Calculated properties

According to PBEsol, monoclinic zirconium oxide (100) (space group No. 14) (15.2 Å thin film) has a theoretical smallest direct gap of 3.424 eV. When bulk ZrO2 (monoclinic, P21/c) is measured, the smallest direct gap is 5.3 eV (electron energy loss spectroscopy).
According to PBE0@PBE, the (11-20) face of ZnSiN2 (zinc silicon nitride) (space group No. 156) (4.6 Å thin film) has an ionization energy of 6.97 eV.
According to PET-OMat-S (machine-learned potential), WNi (110) (space group No. 123) (7.5 Å thin film) has a surface energy of 2.68 J/m².
At the PW91 level, vulcanite (cupric telluride) shows a density of states within about 0.2 eV of the Fermi level of 0.366 states/eV per atom and a mean Fermi velocity of 6.773 10⁵ m/s.
At the PBEsol level, the (11-20) surface of CdHgS2 (space group R3m) (8.3 Å film) shows an ionization energy of 5.77 eV.
At the vdW-DF2 level, TaReSi4 (100) (space group No. 12) (7.9 Å thin film) shows a work function of 4.98 eV.
According to rev-vdW-DF2, a 2D sheet of 3R-gallium monoselenide (number of layers: 3) (remark: doubtful) has an ionization energy of 5.44 eV. When GaSe (P-6m2) is measured, the ionisation energy is 5.4 eV (ultraviolet photoemission in ultrahigh vacuum).
At the revTPSS level, a Lu-for-Sc substitution in ScAl3O6 (space group No. 146) (site fraction 1/4) shows a theoretical widest gap near the Fermi level of 5.178 eV and a theoretical gap between filled and empty levels of 5.178 eV.
According to PBEsol, InGaSe2 (space group No. 125) has a density of 5.808 g/cm³, a mean distance to the nearest neighbour of 2.670 Å, a lattice constant a of 7.781 Å, a lattice constant c of 6.470 Å, a mean distance from In to its 4 nearest neighbours of 2.915 Å and a mean distance from Ga to its 4 nearest neighbours of 2.875 Å.
According to HSE06, a 2D sheet of Hg2SiO4 (space group No. 70) (number of layers: 2) has a theoretical smallest direct gap of 4.531 eV.
According to AM05, Pb2SeS (space group P4/mmm) has a volume of 28.0 Å³ per atom.
According to MACE-MPA-0+D3(BJ) (machine-learned potential), a neutral Se interstitial in ZrSn3S3Se5 (space group No. 6) (24-atom supercell, referenced to the pure elements) has a formation energy of 1.04 eV.